Compound; Symmetry; measured; Method; Elastic constant C33 [GPa]; Elastic constant C44 [GPa]; Elastic constant C66 [GPa]
CrVO4-type VInO4; -; -; RPBE; 121; 40.4; 34.0
NaBrO3; P213; C44 = 15 GPa (cubic, single crystal, 298 K); r2SCAN0; 64.4; 18.0; 18.0
RhAs3; Im-3; -; HSE06; 261; 84.1; 84.1
ZnBaF4; Cmc21; -; vdW-DF3-opt2; 77.1; 18.3; 28.5
RTP (RbTiO5P); -; -; HSEsol; 181; 60.4; 49.8
cubic W2ZrO8; P213; C44 = 26.2 GPa (alpha, cubic, single crystal, 300 K, pulse-echo ultrasound); rev-vdW-DF2; 145; 25.5; 25.5
Re2P; Pnma; -; rev-vdW-DF2; 508; 211; 178
Be12Ti; I4/mmm; -; PBE+D3; 329; 144; 131
L12 Ni3Fe; -; C44 = 124 GPa (298 K); r2SCAN+rVV10; 306; 152; 152
Bi12SiO20; I23; C44 = 24.7 GPa; revPBE+D3; 130; 27.3; 27.3
hexagonal CrH; P63/mmc; -; optB88-vdW; 456; 180; 127
normal spinel Al2MgO4; -; C44 = 153 GPa (spinel, single crystal); vdW-DF-cx; 262; 142; 142
rock-salt PbTe; -; C44 = 13.22 GPa (single crystal, 300 K); revPBE+D3; 132; 13.7; 13.7
zinc-blende CdS; -; -; BLYP; 60.2; 25.6; 25.6
dioptase (CuSiO3·H2O); -; -; vdW-DF2; 145; 37.4; 35.0
Ag; Fm-3m; C44 = 45.4 GPa (fcc, single crystal, 298 K, adiabatic); PBE+D3; 136; 53.7; 53.7
K2SO4; Pnma; -; PBEsol; 52.6; 9.2; 18.4
PbMg2; Fm-3m; C44 = 30.9 GPa; LDA; 73.2; 31.1; 31.1
α-Al2O3; R-3c; C33 = 491.1 GPa (sapphire, single crystal, 298 K, pulse-echo and cw resonance), C44 = 147 GPa (trigonal, single crystal, 298 K, adiabatic), C66 = 170.5 GPa (corundum, single crystal); PBEsol; 466; 141; 155
CoBr2; P-3m1; -; r2SCAN+U+rVV10; 27.2; 6.7; 24.3
rock-salt CsF; Fm-3m; C44 = 8 GPa (rocksalt, 298 K, room-temperature data); vdW-DF-cx; 48.4; 7.1; 7.1
Al2ZnO4 spinel; Fd-3m; C44 = 139 GPa (spinel, single crystal, 298 K, Brillouin scattering); PBE; 273; 136; 136
beta-AgI; P63mc; C33 = 35.4 GPa (β, single crystal, 298 K, constant electric field), C44 = 3.73 GPa (295 K), C66 = 3.99 GPa (wurtzite, 298 K); B3LYP; 35.8; 5.4; 6.0
CuMnO2; C2/m; -; vdW-DF-cx; 374; 27.5; 39.1